Computed values

Formula, Space group, System, Theory, Pourbaix decomposition energy at pH 7 and 1.6 V [eV/atom], "Dissolved plus gaseous atom fraction on an O- and H-free basis (pH = 7, E = 1.6 V) [%]", Volume of oxygen-bearing solid decomposition products relative to the original volume at 1.6 V and pH 7
CaFe4Au3O12, Im-3, pH: 7, "a Pourbaix diagram (r²SCAN, with tabulated energies of ions and oxides)", 0.02, 50, 0.5